Calculated properties

Q: What does PBEsol give for CdZn4Se4Te [Imm2] (at 1 GPa) (remark: without LO-TO splitting)?
A: The highest-frequency Γ mode without LO–TO splitting is 231 cm⁻¹.

Task: estimate the r²SCAN result for NY2 [R-3m] (remark: without LO-TO splitting).
Answer: highest-frequency Γ mode without LO–TO splitting 379 cm⁻¹

Task: estimate the PBEsol result for alpha-ThSi2-type lanthanum digermanide (uniaxially strained by +1.5% along [001]) (remark: without LO-TO splitting).
Answer: highest-frequency Γ mode without LO–TO splitting 218 cm⁻¹

Q: What does PBEsol give for MgO4Te [I-4] (remark: without LO-TO splitting)?
A: The highest-frequency Γ mode without LO–TO splitting is 838 cm⁻¹.

Q: What does HSE06 give for Al2As5Ga2In [I-4m2] (uniaxially strained by -1.5% along [110]) (remark: without LO-TO splitting)?
A: The highest-frequency Γ mode without LO–TO splitting is 389 cm⁻¹.

Task: estimate the vdW-DF3-opt1 result for NiAs-type niobium(II) sulfide [P63/mmc] ((10-10) biaxial strain, ε = +1.5%) (remark: without LO-TO splitting).
Answer: highest-frequency Γ mode without LO–TO splitting 375 cm⁻¹

Q: What does PBEsol give for cubic LaFeO3 [Pm-3m] (remark: doubtful; without LO-TO splitting)?
A: The highest-frequency Γ mode without LO–TO splitting is 635 cm⁻¹.
Measurements on LaFeO3 (Pnma) find a highest zone-centre phonon of 641.9 cm⁻¹ (powder, 80 K, Raman).

Q: What does r²SCAN give for Cs2CuF6K double perovskite ((111) biaxial strain, ε = -0.8%) (remark: without LO-TO splitting)?
A: The highest-frequency Γ mode without LO–TO splitting is 494 cm⁻¹.